How well do first-principles methods describe NH4Eu(SO4)2 (P21/c)?

### Volume
| source | value | notes |
|---|---|---|
| lab | 10.51 Å³/atom | 296 K, diffraction |
| r2SCAN+rVV10 | 10.26 Å³/atom | calculated |